formula	symmetry	system	experiment	theory	result
As₂O₅ (diarsenic pentoxide)	P2₁2₁2₁	-	volume 12.07 Å³/atom (diffraction)	SCAN	atomic volume 12.2 Å³ per atom
Li(H₂SeO₃)(HSeO₃) (lithium trihydrogen selenite)	Pc	geometry optimized with r2SCAN	optical gap 4.9 eV (single crystal, 293 K, optical absorption edge)	HSE06	calculated minimum direct band gap 5.95 eV
NaSi₃BO₈	P1̄	-	bulk modulus 69.8 GPa (triclinic feldspar, B ordered in T1o, single crystal, 300 K, high-pressure single-crystal X-ray diffraction)	MS2, Reuss's bound, as under hydrostatic pressure	bulk elastic modulus 69 GPa
VMoO₅ (vanadyl molybdate)	P4/n	-	volume 13.30 Å³/atom (diffraction)	r²SCANh	atomic volume 13.4 Å³ per atom
Ba₃Gd₂P₄S₁₆	Pbcn	-	a = 19.127, b = 10.28, c = 12.648 Å (293 K, diffraction, on the paper's own axes)	revPBE+D3	lattice constant a 18.870 angstrom; lattice parameter b 10.153 angstrom; c-axis length 12.499 angstrom
Nb₂CAs MAX phase	P6₃/mmc	-	-	PBEsol	elastic constant C33 355 GPa; elastic constant C44 181 GPa; elastic constant C66 118 GPa
LuNi	Pnma	-	-	HSEsol	atomic volume 18.2 Å³ per atom
Ca₁₂Al₁₄O₃₃ (C12A7)	I4̄	geometry optimized with r2SCAN	Ca12Al14O33 (I-43d): band gap 7.0 eV (stoichiometric insulating C12A7, approximate)	HSE06 with spin-orbit coupling	calculated E_gap 3.16 eV
Rb₃Ta₂AsS₁₁	Cc	-	optical gap 2.21 eV (powder, electronic absorption spectroscopy)	HSEsol	calculated minimum direct band gap 2.84 eV
Nb₅Ga₃	I4/mcm	-	volume 16.78 Å³/atom (diffraction)	vdW-DF-cx	atomic volume 16.6 Å³ per atom
rock-salt SrTe	Fm-3m	-	-	LAK	atomic volume 39.0 Å³ per atom
CdCl2-type NiI2	R-3m	-	ordered moment 1.6 μB (for Ni, 4.2 K, neutron diffraction)	RPBE	spin moment of nickel 1.31 Bohr magnetons